First-principles data

Formula	Space group	Case	Theory	Remark	Result	observed
Ga$_4$GeO$_4$	#82	-	SevenNet-l3i5 (machine-learned potential)	-	second-order elastic constant C$_{44}$ 29.97 GPa; Hill-averaged Poisson ratio 0.353; longitudinal acoustic velocity (polycrystalline average) 4.537 km s⁻¹; v$_t$ (polycrystal) 2.165 km s⁻¹; elastic-constant Debye temperature T$_D$ 283.9 K	-
Sc2ZnGeO6	R3	+5.4% shear strain between [11-20] and [1-100]	vdW-DF3-opt1	-	theoretical direct band gap 3.414 eV	-
Pd$_2$Fe$_7$	#162	keeping the Co$_2$Fe$_7$ lattice	r²SCAN	-	total magnetic moment per atom 2.08 μB per atom	-
MoPt2Se4Te2	P-3m1	-	HSE06	-	total magnetic moment per atom 0.28 μB per atom	-
Ta$_4$Au	#87	biaxially strained by +1% in the (110) plane	GGA-PBEsol	-	lowest zone-center optical phonon frequency (negative if imaginary) 99.19 1/cm	-
SrSnP$_2$O$_8$	#147	-	GGA-PBEsol	-	volume 12.7 Å³/atom	SrSnP2O8 (C2/c): volume 13.23 Å³/atom (293 K, diffraction)
CsZnTlCl$_4$	#107	-	HSE06	-	ρ 4.174 g/cm^3; mean nearest-neighbour distance 2.699 angstrom; a-axis length 5.120 angstrom; lattice constant c 16.52 angstrom; first-shell ⟨d⟩ at the Cl site 2.494 angstrom	-
TaVW$_2$	#44	-	GGA-PBEsol	-	volume 15.4 Å³/atom	-
ordered In$_{0.5}$Al$_{0.5}$Sb	#156	biaxially strained by -0.75% in the (0001) plane	r²SCAN	without LO-TO splitting	highest optical phonon frequency at Γ 311 1/cm	-
TiPt$_2$S$_2$Se$_4$	#156	at a pressure of 1 GPa	BEEF-vdW	doubtful: the gap is so narrow that the bands may be crossed or inverted	theoretical direct band gap 0.117 eV	-
Zr$_2$NbAu	#123	-	PET-MAD-S 1.6 (machine-learned potential)	-	second-order elastic constant C$_{44}$ 58.05 GPa; Hill-averaged Poisson ratio 0.342; longitudinal acoustic velocity (polycrystalline average) 4.093 km s⁻¹; v$_t$ (polycrystal) 2.006 km s⁻¹; elastic-constant Debye temperature T$_D$ 246.6 K	-
Ta$_2$Nb$_4$Mo$_5$W	#139	-	GGA-PBEsol	-	formation energy from the elements -0.14 eV/atom	-
Mg5S4Te	I-4m2	-2% biaxial strain in the (001) plane	GGA-PBEsol	-	E$_{strained}$ − E$_{unstrained}$ 2.598 meV/atom; average in-plane stress (tensile positive) -0.881 GPa	-
Sc2ZrAgCu2Al3	Amm2	-	r²SCAN	-	volume 17.3 Å³/atom	-
Al$_2$ZnGeN$_4$	#82	-	r²SCAN	-	theoretical E$_g$ 3.23 eV	-
MgHg$_2$Zn$_3$Te$_6$	#156	uniaxial strain ε = -3.6% along [0001]	HSE06	-	theoretical E$_g$ 1.25 eV	-
YTeBr	Pmmn	+2% biaxial strain in the (001) plane	HSE06+D3	-	theoretical E$_g$ 2.21 eV	-
Sr2Ca2SbBiO	I4mm	+2% uniaxial strain along [001]	MS-PBEl	-	volume 29.6 Å³/atom	-
Co$_2$RhNi$_3$Mg$_6$	#71	biaxially strained by -1% in the (001) plane	GGA-PBEsol	-	volume 13.4 Å³/atom	-
PdPb$_2$	#140	-	LDA	-	DOS within ~0.2 eV of E$_F$ 0.503 states/eV per atom	-
D019 lanthanum trialuminide	-	-	r²SCAN	-	electrical resistivity at 300 K 24.6 μΩ cm	-
RhTaO$_4$	#109	-	r²SCAN	-	a-axis length 6.681 angstrom; lattice constant c 6.031 angstrom; ρ 8.582 g/cm^3; mean nearest-neighbour distance 1.967 angstrom	-
GaNbF$_6$	#225	-	RS-DDH	-	theoretical E$_g$ 7.00 eV	-
ordered Mg$_{0.5}$Cd$_{0.25}$Zn$_{0.25}$O	#160	-	r²SCAN	-	hole conductivity effective mass (directional harmonic mean) 1.170 m_0	-
Li$_2$CdSnBr$_6$	#146	biaxially strained by -0.75% in the (10$\bar{1}$0) plane	r²SCAN	without LO-TO splitting	highest optical phonon frequency at Γ 233 1/cm	-
La$_3$H$_3$I$_2$ClBr$_3$	#8	-	r2SCAN+D3(BJ)	-	hole conductivity effective mass (directional harmonic mean) 2.191 m_0	-
Sr2OI2	Ibam	+1% biaxial strain in the (100) plane	r²SCAN	without LO-TO splitting	highest optical phonon frequency at Γ 445 1/cm	-
ordered Hg$_{0.2}$Cd$_{0.8}$Se$_{0.4}$Te$_{0.6}$	#160	-	HSE06	-	theoretical E$_g$ 0.73 eV	-
ordered Sn$_{0.9}$Si$_{0.1}$	#160	+3% (0001) biaxial strain, out-of-plane dimension fixed	GGA-PBEsol	-	DOS within ~0.2 eV of E$_F$ 0.099 states/eV per atom; E$_{strained}$ − E$_{unstrained}$ 18.66 meV/atom; average in-plane stress (tensile positive) 2.755 GPa	-
ordered Sn$_{2.5}$Si$_{0.5}$N$_4$	#6	-	HSE06	-	theoretical E$_g$ 1.79 eV	-
CdAlPSe	R3m	on the lattice of CdAlAsSe	r2SCAN+D3(BJ)	-	theoretical E$_g$ 1.81 eV	-
MgZn4S3Te2	Imm2	-	HSE06	-	theoretical direct band gap 2.079 eV	-